| crystal | symmetry | case | functional | remark | result | observed |
|---|---|---|---|---|---|---|
| MgCu2SiTe3S | Pc | - | PBEsol+D3(BJ) | - | mean atomic volume 23.8 A^3/atom | - |
| Os2Sb2TeS | P-1 | -3.6% uniaxial strain along [010], other dimensions held | MACE-MPA-0+D3(BJ) (machine-learned potential) | - | strain-induced change in total energy 22.57 meV/atom; tension-positive uniaxial stress -10.25 GPa | - |
| ordered Zr0.75Ti0.25Sb | P3m1 | - | HSE06 | - | density of electronic states g(E) within roughly 0.4 eV on either side of the Fermi level 0.427 states/eV per atom | - |
| SrBa2Li3AsSb2 | Amm2 | - | PBEsol | - | ΔH_f -0.92 eV per atom | - |
| Ru5CuAl6 | Cmmm | - | PBEsol | - | density of electronic states g(E) within roughly 0.4 eV on either side of the Fermi level 0.568 states/eV per atom | - |
| Ru7Nb2 | C2/m | - | r²SCAN | - | d_avg (Ru site to first-shell neighbours) 2.752 Å | - |
| Zn5Te2SSe2 | P1 | P1 order with 39% unlike pairs | Stillinger-Weber (force field) | - | mean atomic volume 24.5 A^3/atom | - |
| Ni9Co2Mn | P4/mmm | at 4 GPa | r²SCAN | - | length of lattice vector a 3.468 Å; lattice constant c 10.59 Å; ρ 9.136 g/cc; average nearest-neighbor distance 2.449 Å; mean bond length between the Mn site and its 12 nearest neighbours 2.489 Å | - |
| SnPb2C2 | Imm2 | - | rev-vdW-DF2 | - | ΔH_f 1.14 eV per atom | - |
| ZrS3 (zirconium trisulfide) | Cmcm | - | optB86b-vdW | - | hole eff. mass (directional harmonic avg.) 1.128 m₀ | ZrS3 (P21/m): hole mass = 0.49 m_e (along a, nano-ARPES) |
| In2Au2Co | P3m1 | - | HSE06 | doubtful; without LO-TO splitting | highest-frequency Γ mode without LO–TO splitting 185 1/cm | - |
| NiGdO2 | P4/mmm | - | TASK | - | density of electronic states g(E) within roughly 0.2 eV on either side of the Fermi level 0.113 states/eV per atom; spin polarization ratio near the Fermi energy 66.32 %; largest single-site spin moment (m_max) 6.756 μB | - |
| Nb3TiCN3 | P3m1 | - | vdW-DF3-opt2 | - | density of electronic states g(E) within roughly 0.2 eV on either side of the Fermi level 0.442 states/eV per atom | - |
| WO3 (tungstic oxide) | R-3c | - | MACE-MPA-0 (machine-learned potential) | - | mean atomic volume 14.2 A^3/atom | WO3 (P21/c): volume = 13.22 Å³/atom (diffraction) |
| Li4Sr3Si2 | C2/m | - | PBEsol | - | density of electronic states g(E) within roughly 0.2 eV on either side of the Fermi level 0.364 states/eV per atom | - |
| ZnSn2Mg3O6 | P4mm | at 4.5 GPa | rev-vdW-DF2 | - | mean atomic volume 14.0 A^3/atom | - |
| HgCd3Se4 | R3m | on the lattice of HgCd3S4 | HSE06 | - | calculated E_gap 1.16 eV | - |
| Zr2Se3Te | P-6m2 | - | rev-vdW-DF2 | - | ρ 5.758 g/cc; average nearest-neighbor distance 2.767 Å; length of lattice vector a 3.730 Å; lattice constant c 26.18 Å; mean bond length between the Zr site and its 6 nearest neighbours 2.768 Å | - |
| W3VTa2 | P4/mmm | - | rVV10 | - | density of electronic states g(E) within roughly 0.2 eV on either side of the Fermi level 0.797 states/eV per atom | - |
| Ru2CeSi2 | I4/mmm | - | PBEsol | - | mean atomic volume 16.6 A^3/atom | volume = 17.15 Å³/atom (diffraction) |
| Al2Ga3PSb4 | R3m | - | PBEsol | - | ΔH_f -0.12 eV per atom | - |
| stannite CdCu2SiTe4 | - | - | MGGAC | - | calculated E_gap 1.25 eV | - |
| C9H5N | P-1 | at 1 GPa | HSE06+D3(BJ) | - | mean atomic volume 10.2 A^3/atom | C9H5N (P-1) at ambient pressure: volume = 11.57 Å³/atom (173 K, diffraction) |
| In2Te3 | I41md | - | PBEsol | - | mean atomic volume 40.7 A^3/atom | In2Te3 (F-43m): volume = 35.18 Å³/atom (diffraction) |
| BaSrO4 | C2/m | - | PBEsol+D3(BJ) | without LO-TO splitting | highest-frequency Γ mode without LO–TO splitting 928 1/cm | - |
| Ga3Cu2Mg2 | C2/m | - | r²SCAN | - | mean atomic volume 16.0 A^3/atom | - |
| Cu2PdSi | I-4m2 | - | PET-OMat-S (machine-learned potential) | - | lowest optical-branch frequency at the BZ center (negative for an imaginary mode) 66.38 1/cm | - |
| Ir8Nb | I4/mmm | - | vdW-DF-C09 | - | density of electronic states g(E) within roughly 0.2 eV on either side of the Fermi level 0.878 states/eV per atom | - |
| NaHO | P4/nmm | - | r²SCAN+D3(BJ) | - | median photon energy of the optical transitions 11.91 eV | - |
| MgCa2Si2Se7 | P-421m | - | PBEsol | - | mean atomic volume 26.6 A^3/atom | - |
| C10H10Fe | P21/c | at 1 GPa | rVV10 | without LO-TO splitting | highest-frequency Γ mode without LO–TO splitting 3178 1/cm | C10H10Fe (P21/c) at ambient pressure: highest zone-centre phonon = 3105 cm⁻¹ (powder, 295 K, FTIR in KBr pellet) |
| C5H5NO3S | P21/c | - | rVV10 | - | mean atomic volume 9.6 A^3/atom | volume = 10.26 Å³/atom (298 K, diffraction) |